## PdNi [No. 129]
PET-OMat-S (machine-learned potential) results
elastic constant C44: 102.6 GPa
Poisson's ratio (Hill average): 0.339
longitudinal speed of sound in a polycrystal: 5.032 km/s
transverse speed of sound in a polycrystal: 2.482 km/s
elastic Debye temperature: 351.9 K

## TiPtS₄ [No. 10]
r2SCAN+D3(BJ) results
hole mass (harmonic mean over directions): 0.589 m_e

## NbW₃S₄Se₄ [No. 156]
GFN1-xTB (tight binding) results
remark: without LO-TO splitting
highest zone-center phonon: 421 cm-1

## zinc telluride [No. 216], (001) in-plane biaxial strain of +2.4%
SevenNet-0 (machine-learned potential) results
volume: 30 Å³/atom
experiment: unstrained ZnTe (F-43m): volume 28.08 Å³/atom (diffraction)

## breithauptite (nickel antimonide)
r2SCAN results
volume: 17 Å³/atom
experiment: volume 17.28 Å³/atom (diffraction)

## W₂Mo₂S₃Se₅ [No. 156], at p = 6 GPa
PET-OMAD-S+D3(BJ) (machine-learned potential) results
volume: 17 Å³/atom

## Rb₃Ca₂Cl₇ [No. 139], (110) in-plane biaxial strain of +2%
LDA results
electron effective mass: 0.43 m_e

## HgHfNSb [No. 156]
PET-MAD-S 1.6 (machine-learned potential) results
lowest optical phonon at the zone centre (negative if imaginary): 32.89 cm⁻¹

## Ga₂Al₃P₃As₂ [No. 8], (100) in-plane biaxial strain of -4.5%
LDA results
electron effective mass: 0.33 m_e

## Zr3Ag4Ge2 [P-62m]
PET-OMat-S (machine-learned potential) results
volume: 19 Å³/atom

## BaVGe₂O₇ [No. 63]
PBE+U results
formation energy: -2.5 eV/atom

## VSnS2Se2 [P3m1], -0.8% biaxial strain in the (0001) plane
r2SCAN+D3(BJ) results
density of states within about 0.2 eV of the Fermi level: 0.312 states/eV per atom
spin polarisation near the Fermi level: 75.55 %
largest spin moment on one atom: 1.372 μB
energy relative to the unstrained cell: 1.356 meV/atom
mean in-plane stress, positive in tension: -1.175 GPa

## fcc indium
PBE results
calculated band gap: 0.0 eV
experiment: In (I4/mmm): band gap 0 eV (a metal, no gap)

## SbBN₂ [No. 59], at p = 3 GPa
rev-vdW-DF2 results
volume: 11 Å³/atom

## Mg2FeB6 [C2/m]
MACE-MPA-0 (machine-learned potential) results
volume: 9 Å³/atom

## Ba₂TiSnO₆ [No. 225]
PBE results
calculated band gap: 2.6 eV

## In₃Ga₂P₄As [No. 160]
LDA results
remark: doubtful: it includes the strain energy of another functional's geometry
formation energy: -0.2 eV/atom

## dhcp aluminum
PBE results
lowest optical phonon at the zone centre (negative if imaginary): 80.65 cm⁻¹

## Cs2PbZnBr6 [Pmm2]
LDA results
volume: 34 Å³/atom

## NaNi₂SbO₄ [No. 129]
r2SCAN results
magnetic moment: 0.4 μB/atom

## Co₂HfSi₂ [No. 139], (001) in-plane biaxial strain of -1.5%
rSCAN results
density of states within about 0.2 eV of the Fermi level: 0.410 states/eV per atom

## Gd₂Au₃In₅ [No. 115]
PBE+U results
calculated gap between filled and empty bands at the mesh's k-points, which can be wider than the band gap (0 if under 0.1 eV): 0.00 eV

## Zn₂SSe [No. 160], ε = +1.6% along [0001], all other strain components zero
PBE results
calculated band gap: 1.4 eV

## Pb₂Zn₂TeSe₃ [No. 42]
PBE results
volume: 33 Å³/atom

## GeBiSb₃S₇ [No. 156]
PBE results
electron effective mass: 0.23 m_e

## SnGe₃O₈ [No. 3], ε = +2% along [001], all other strain components zero
PBEsol results
lowest optical phonon at the zone centre (negative if imaginary): 156.9 cm⁻¹
mean electronic relative permittivity: 4.841
long-wavelength refractive index (mean over directions): 2.200

## Zr₃Ga₂ [No. 127], (001) in-plane biaxial strain of -0.75%
PET-OMAD-S (machine-learned potential) results
energy relative to the unstrained cell: 1.093 meV/atom
mean in-plane stress, positive in tension: -1.155 GPa

## lanthanum copper oxytelluride [No. 129]
PET-OMAD-S (machine-learned potential) results
volume: 20 Å³/atom

## Ba₂RuPbO₆ [No. 123]
MACE-MPA-0 (machine-learned potential) results
formation energy: -1.8 eV/atom

## zirconium triselenide [No. 11], uniaxially strained by +1.5% along [100]
r2SCAN+D3(BJ) results
longest distance from Se to its first shell of neighbours: 2.914 Å
mean transverse strain: -0.223 %

## HfTiO2 [P-6]
SevenNet-l3i5 (machine-learned potential) results
elastic constant C44: 120.9 GPa
Poisson's ratio (Hill average): 0.302
longitudinal speed of sound in a polycrystal: 6.063 km/s
transverse speed of sound in a polycrystal: 3.228 km/s
elastic Debye temperature: 479.2 K

## B₃NPAs [No. 8], at p = 5 GPa
PBEsol results
longest distance from As to its first shell of neighbours: 2.067 Å
change in volume: -2.606 %